[DFT-r2SCAN] BaPb3 in R-3m, -0.75% biaxial strain in the (0001) plane: unit cell dimension a = 7.338 angstrom, unit-cell parameter c = 26.21 angstrom, calculated density = 9.278 g cm⁻³, average nearest-neighbor distance = 3.373 angstrom, smallest first-neighbour distance of lead = 3.158 angstrom, d_max from Pb to its first coordination shell = 4.180 angstrom; vs experiment: unstrained BaPb3 (Mg3In type, R-3m): density = 9.62 g/cm³ (single crystal, X-ray density, single-crystal X-ray diffraction); unstrained BaPb3 (hR9, R-3m): a = 7.287, c = 25.77 Å
[revPBE] WMo2Se9 in No. 164 (remark: doubtful: it includes the strain energy of another functional's geometry): formation energy per atom = 0.2 eV per atom
[DFT-PBE] Ti3SrBa2O9 in No. 65: me* = 0.55 m0
[DFT-PBEsol] MnCd3 in P4/mmm: calculated density = 8.830 g cm⁻³, average nearest-neighbor distance = 2.928 angstrom, unit cell dimension a = 4.318 angstrom, unit-cell parameter c = 3.956 angstrom, ⟨d⟩ from the Cd site to its 12 NNs = 2.970 angstrom
[DFT-PBE] palladium in No. 225: average volume per atom = 15 A^3/atom; vs experiment: volume = 14.71 Å³/atom (diffraction)
[DFT-PBE] In2Ba3O6 in No. 139, -2.4% biaxial strain parallel to (100): average volume per atom = 17 A^3/atom; vs experiment: unstrained In2Ba3O6 (I4/mmm): volume = 17.29 Å³/atom (diffraction)
[DFT-PBEsol] Zn2RuRh in No. 225: min. optical phonon freq. at Γ (imag. as negative) = 143.3 cm⁻¹
[DFT (LDA)] Ga4S3Te3 in No. 12 (remark: doubtful: it includes the strain energy of another functional's geometry): formation energy per atom = -0.3 eV per atom
[DFT-PBE] Ga8CoRh2Y3 in No. 71: unit cell dimension a = 4.225 angstrom, unit cell dimension b = 9.641 angstrom, unit-cell parameter c = 12.41 angstrom
[DFT-PBEsol] SiGe3 in No. 115, (001)-plane biaxial strain: +3.6%, cell clamped out of plane: average nearest-neighbor distance = 2.484 angstrom, smallest first-neighbour distance of germanium = 2.475 angstrom, d_max from Ge to its first coordination shell = 2.511 angstrom
[DFT-PBE] BST50 in No. 38, uniaxial strain ε = +1.5% along [001]: average volume per atom = 13 A^3/atom
[DFT-PBEsol] Ti3VSi8 in No. 25: calculated density = 4.269 g cm⁻³, average nearest-neighbor distance = 2.477 angstrom, unit cell dimension a = 3.483 angstrom, unit cell dimension b = 3.554 angstrom, unit-cell parameter c = 13.17 angstrom, ⟨d⟩ from the V site to its 10 NNs = 2.592 angstrom